First-principles data

Within DFT-PBEsol, Ca2O4Sn (Pbam, orthorhombic) is found to have a cell length a of 5.739 Å, a unit cell dimension b of 9.678 Å, a unit cell dimension c of 3.270 Å, a mass per unit volume of 4.807 g/cm^3, an average nearest-neighbor distance ⟨dNN⟩ of 2.158 Å and a shortest Ca nearest-neighbour distance of 2.347 Å. In experiments on Ca2O4Sn (Pbam), a = 5.75, b = 9.699, c = 3.266 Å (orthorhombic Pb2PtO4-type, powder XRD, on the paper's own axes).
C4PtSnTa4 (P3m1, trigonal) (at 1.5 GPa) was studied in DFT-PBEsol, where its cell length a equals 3.570 Å, its unit cell dimension c equals 14.00 Å, its mass per unit volume equals 11.67 g/cm^3, its average nearest-neighbor distance ⟨dNN⟩ equals 2.132 Å, its shortest Pt nearest-neighbour distance equals 2.516 Å and its maximum distance from Pt to its first-shell neighbors equals 2.657 Å.
Within DFT-PBE, In2Ni3Sb2 (Cm, monoclinic) (+1.5% biaxial strain in the (010) plane) is found to have a cell length a of 12.58 Å, a unit cell dimension b of 4.008 Å, a unit cell dimension c of 5.371 Å, a mass per unit volume of 8.239 g/cm^3, an average nearest-neighbor distance ⟨dNN⟩ of 2.603 Å and a shortest Ni nearest-neighbour distance of 2.531 Å.
Within DFT (r2SCAN), AgAuCuSn (P3m1) (-2% biaxial strain in the (0001) plane) is found to have a cell length a of 4.137 Å, a unit cell dimension c of 5.211 Å, a mass per unit volume of 10.47 g/cm^3, an average nearest-neighbor distance ⟨dNN⟩ of 2.604 Å, a shortest Ag nearest-neighbour distance of 2.623 Å and a maximum distance from Ag to its first-shell neighbors of 2.819 Å.
Within DFT-PBEsol, Fe2Mn (I4/mmm, tetragonal) (remark: doubtful) is found to have a cell length a of 2.428 Å, a unit cell dimension c of 10.57 Å, a mass per unit volume of 8.875 g/cm^3, an average nearest-neighbor distance ⟨dNN⟩ of 2.428 Å, a shortest Fe nearest-neighbour distance of 2.428 Å and a maximum distance from Fe to its first-shell neighbors of 2.512 Å.
Within DFT-PBEsol, CoNi2Pd3 (Amm2, orthorhombic) is found to have a cell length a of 4.297 Å, a unit cell dimension b of 2.644 Å, a unit cell dimension c of 13.45 Å, a mass per unit volume of 10.77 g/cm^3, an average nearest-neighbor distance ⟨dNN⟩ of 2.541 Å and a shortest Pd nearest-neighbour distance of 2.526 Å.
Within DFT-PBEsol, Cd2Li2NP (R3m, rhombohedral) is found to have a cell length a of 4.060 Å, a unit cell dimension c of 19.41 Å, a mass per unit volume of 5.100 g/cm^3, an average nearest-neighbor distance ⟨dNN⟩ of 2.328 Å, a shortest Cd nearest-neighbour distance of 2.300 Å and a maximum distance from Cd to its first-shell neighbors of 2.793 Å.
Al3AsNP (P3m1, trigonal) (+1.2% uniaxial strain along [0001]) was studied in DFT-PBEsol, where its cell length a equals 3.641 Å, its unit cell dimension c equals 9.202 Å, its mass per unit volume equals 3.158 g/cm^3 and its mean ε_trans equals -0.366 %.
L21 AlFe2V was studied in DFT-PBEsol, where its cell length a equals 5.640 Å, its mass per unit volume equals 7.021 g/cm^3 and its average nearest-neighbor distance ⟨dNN⟩ equals 2.442 Å. In the lab, AlFe2V (Fm-3m) shows a = 5.752 Å (polycrystal, 50 K, neutron powder diffraction).
Al2LaLuO6 (P-3m1, trigonal) was studied in DFT (r2SCAN), where its cell length a equals 3.541 Å, its unit cell dimension c equals 11.40 Å, its mass per unit volume equals 6.220 g/cm^3, its average nearest-neighbor distance ⟨dNN⟩ equals 1.939 Å, its shortest Al nearest-neighbour distance equals 1.775 Å and its maximum distance from Al to its first-shell neighbors equals 1.795 Å.
GePb4SeTe4 (R3m, rhombohedral) (-0.8% biaxial strain in the (0001) plane) was studied in DFT-PBEsol, where its cell length a equals 4.384 Å, its unit cell dimension c equals 55.15 Å, its mass per unit volume equals 8.091 g/cm^3, its average nearest-neighbor distance ⟨dNN⟩ equals 3.067 Å, its shortest Se nearest-neighbour distance equals 2.938 Å and its maximum distance from Se to its first-shell neighbors equals 3.000 Å.
HfMoSe5 (Pm, monoclinic) (at 2.5 GPa) was studied in DFT-PBE, where its cell length a equals 8.725 Å, its unit cell dimension b equals 4.329 Å, its unit cell dimension c equals 9.825 Å, its mass per unit volume equals 6.046 g/cm^3 and its average nearest-neighbor distance ⟨dNN⟩ equals 2.459 Å.
NbS2Se2W (P3m1, trigonal) (+1.6% biaxial strain in the (0001) plane) was studied in PBE+D3(BJ), where its cell length a equals 3.340 Å, its unit cell dimension c equals 12.29 Å, its mass per unit volume equals 6.977 g/cm^3, its average nearest-neighbor distance ⟨dNN⟩ equals 2.490 Å, its shortest W nearest-neighbour distance equals 2.438 Å and its maximum distance from W to its first-shell neighbors equals 2.557 Å.
ordered CdS0.5Te0.5 (R-3m, rhombohedral) was studied in DFT-PBE, where its cell length a equals 4.089 Å, its unit cell dimension c equals 20.50 Å, its mass per unit volume equals 6.455 g/cm^3 and its average nearest-neighbor distance ⟨dNN⟩ equals 2.863 Å.
Within DFT-PBEsol, AgBiO2 (P4mm, tetragonal) (at 6 GPa) is found to have a cell length a of 4.010 Å, a unit cell dimension c of 3.423 Å, a mass per unit volume of 10.53 g/cm^3, an average nearest-neighbor distance ⟨dNN⟩ of 2.271 Å, a shortest Ag nearest-neighbour distance of 2.304 Å and a maximum distance from Ag to its first-shell neighbors of 2.304 Å.
Cu2NiS8Ti3 (R-3m, rhombohedral) (-1.6% biaxial strain in the (0001) plane) was studied in DFT-PBE, where its cell length a equals 6.880 Å, its unit cell dimension c equals 17.74 Å, its mass per unit volume equals 4.014 g/cm^3, its average nearest-neighbor distance ⟨dNN⟩ equals 2.296 Å, its shortest Ti nearest-neighbour distance equals 2.428 Å and its maximum distance from Ti to its first-shell neighbors equals 2.434 Å.